With GGA-PBE, we obtain for HgS (P3₂21) an a of 4.466 Å and a lattice parameter c of 9.763 Å. Experimentally, it has a = 4.15, c = 9.51 Å (cinnabar). With PET-OMAD-S (machine-learned potential), we obtain for As₃SbTa₅ (Cm) a cell volume per atom of 19 Å^3/atom. Calculations on O₈ScTa₂Y (P2) with HSE06 hybrid DFT yield a calculated widest band gap in the vicinity of the Fermi level of 5.810 eV and a calculated energy of the lowest unoccupied state relative to the highest occupied state of 5.810 eV. With MACE-MPA-0 (machine-learned potential), we obtain for Bi(Sn) in Si₅Sn (I4̄m2) (1 in 5) a ΔE_sub of 0.8 eV. With rVV10, we obtain for As(S) (site 3 of 3) in Mo₄S₃Te₅ (Cm) (8.33% As) a calculated energy of the lowest unoccupied state relative to the highest occupied state of 0.000 eV. Calculations on Li2BiNbO6 (R-3) with DFT-LDA yield an a of 5.148 Å, a lattice parameter c of 14.23 Å, a density of 6.281 g/cc, an average nearest-neighbor distance ⟨dNN⟩ of 1.940 Å and a smallest interatomic separation of 1.917 Å. With HSE06 hybrid DFT, we obtain for 2H-Te₂W a calculated Eg (direct) of 1.462 eV. With r2SCAN meta-GGA, we obtain for neutral Se(Te) (site 3 of 3) in Mo₄S₄SeTe₃ (Pm) (24-atom cell, from the pure elements) (remark: doubtful: it includes the strain energy of another functional's geometry) a formation energy of -0.8 eV. With DFT-LDA, we obtain for a two-dimensional crystal of GeO₃Ti (R3̄) (2 layers) an ionization potential of 5.4 eV. With PBE0@PBE, we obtain for cubic BaZrO3 (Pm-3m) a calculated band-gap energy of 5.7 eV. Experiment gives it a band gap of 5.0 eV (perovskite, powder, optical spectroscopy). With r2SCAN meta-GGA, we obtain for the (110) surface of ZnSnSb2 (I-42d) (8.9 Å film) a CBM depth below vacuum of 4.5 eV. With PBE+D3(BJ), we obtain for Ga₃S₂Se (C2/m) a mean spacing of neighbouring layers of 7.797 Å. With r2SCAN meta-GGA, we obtain for the (11-20) surface of Ge4Si3C (R3m) (9.4 Å film) a density of states N(E) averaged over approximately EF ± 0.2 eV of 0.188 states/eV per atom. With GGA-PBEsol, we obtain for a thin film exposing the (110) face of LuSe (about 10 Å thick, with Sc for the outermost Lu) an average nearest-neighbor distance ⟨dNN⟩ of 2.674 Å, a geometric thickness (center to center of the outermost atoms) of 8.040 Å and a minimum distance d_min from a substitution site to any atom in the rest of the slab of 2.562 Å. Calculations on the (100) surface of GePdPtSi (Pmn2₁) (7.2 Å film) with DFT-LDA yield a density of states N(E) averaged over approximately EF ± 0.2 eV of 0.394 states/eV per atom. With GGA-PBE, we obtain for the (100) surface of GeSc₂Se₂Te₂ (Imm2) (11.2 Å film) (remark: doubtful: it includes the strain energy of another functional's geometry) a surface energy σ of 0.1 J m-2.